DFT results

Compound; Space group; Case; observed; Theory; Result
Hf2VCN2; P3m1; -; -; PET-OMat-S (machine-learned potential); "second-order elastic constant C44 169.9 GPa; νH 0.230; polycrystalline P-wave velocity 6.326 km s⁻¹; isotropic aggregate VS 3.748 km s⁻¹; Debye temperature (elastic) 555.8 K"
cuprostibite (Cu₂Sb); -; -; -; PET-OMAD-S (machine-learned potential); "second-order elastic constant C44 35.04 GPa; νH 0.340; polycrystalline P-wave velocity 4.077 km s⁻¹; isotropic aggregate VS 2.008 km s⁻¹; Debye temperature (elastic) 267.6 K"
CsLuS₂; R3̄m, No. 166; -; -; PET-OMAD-S (machine-learned potential); "second-order elastic constant C44 25.12 GPa; νH 0.285; polycrystalline P-wave velocity 3.455 km s⁻¹; isotropic aggregate VS 1.893 km s⁻¹; Debye temperature (elastic) 209.8 K"
AlB2-type B₂Y; P6/mmm, No. 191; -; -; PET-OMat-S (machine-learned potential); "second-order elastic constant C44 163.5 GPa; νH 0.130; polycrystalline P-wave velocity 8.271 km s⁻¹; isotropic aggregate VS 5.395 km s⁻¹; Debye temperature (elastic) 767.2 K"
AlNaSi; P4/nmm, No. 129; at a pressure of 2 GPa; AlNaSi (tetragonal anti-PbFCl type, P4/nmm) at ambient pressure: Debye temperature = 385 K (calorimetric, low-temperature heat capacity); PET-OMAD-S (machine-learned potential); "second-order elastic constant C44 21.13 GPa; νH 0.279; polycrystalline P-wave velocity 6.071 km s⁻¹; isotropic aggregate VS 3.364 km s⁻¹; Debye temperature (elastic) 413.9 K"
Si₃Sn; P3m1, No. 156; -1.6% equibiaxial strain in (0001); -; PBEsol; "second-order elastic constant C44 34.59 GPa; E_strained − E_unstrained 6.515 meV/atom; average in-plane normal stress (+ tensile, − compressive) -2.778 GPa; νH 0.290; polycrystalline P-wave velocity 6.020 km s⁻¹; isotropic aggregate VS 3.275 km s⁻¹"
Ti3Al; P63/mmc; -; C44 = 62.4 GPa, Poisson's ratio = 0.31 (polycrystal, 298 K), Debye temperature = 495 K (polycrystal, calorimetric, specific heat); PBEsol; "second-order elastic constant C44 59.83 GPa; νH 0.287; polycrystalline P-wave velocity 6.785 km s⁻¹; isotropic aggregate VS 3.708 km s⁻¹; Debye temperature (elastic) 487.7 K"
YHg; Pm-3m; -; -; PBEsol; "second-order elastic constant C44 39.69 GPa; νH 0.330; polycrystalline P-wave velocity 3.391 km s⁻¹; isotropic aggregate VS 1.708 km s⁻¹; Debye temperature (elastic) 195.9 K"